Calculated properties

With LDA, we obtain for N in P63/mmc (+4.5% uniaxial strain along [11-20], other dimensions held) (remark: without LO-TO splitting) a highest phonon wavenumber at q = 0 (without LO–TO splitting) of 2289 cm⁻¹. As measured, unstrained N2 (Pa-3) has a highest zone-centre phonon of 2328 cm⁻¹ (Raman).

With r2SCAN, we obtain for rhombohedral ordered Mg0.2Cd0.4Zn0.4Te in R3m (remark: without LO-TO splitting) a highest phonon wavenumber at q = 0 (without LO–TO splitting) of 275 cm⁻¹.